DFT results

MgCdTe2 (Pmc21) by DFT (PBEsol) (remark: without LO-TO splitting) -> ω_max(Γ) 252 cm^-1
N6 Nb1 Ti1 Zr4 (P3m1, #156) by SevenNet-0 (machine-learned potential) (remark: without LO-TO splitting) -> ω_max(Γ) 528 cm^-1
Cu2 Sr1 Te2 (I4/mmm, #139), [100] axis strained by +2.4%, remaining dimensions unchanged by HSE12s+SOC (remark: without LO-TO splitting) -> ω_max(Γ) 133 cm^-1
BeCd3S4 (I-42m) by r2SCAN meta-GGA (remark: without LO-TO splitting) -> ω_max(Γ) 486 cm^-1
Hg3Zn5S5Se3 (P3m1), +2.4% biaxial strain in the (0001) plane by DFT (PBEsol) (remark: without LO-TO splitting) -> ω_max(Γ) 318 cm^-1
zinc-blende HgSe (F-43m, #216), ε_biax = -3% in the (111) plane by DFT (PBEsol) (remark: without LO-TO splitting) -> ω_max(Γ) 138 cm^-1 [expt.: unstrained HgSe (F-43m): highest zone-centre phonon = 133 cm⁻¹ (90 K, Raman scattering)]
Hf1 O3 Sn1 (R3m, #160), ε_biax = -3% in the (0001) plane by r2SCAN meta-GGA (remark: without LO-TO splitting) -> ω_max(Γ) 656 cm^-1
MgSnO3 (Pnma) by r²SCAN+D3(BJ)-ATM (remark: without LO-TO splitting) -> ω_max(Γ) 726 cm^-1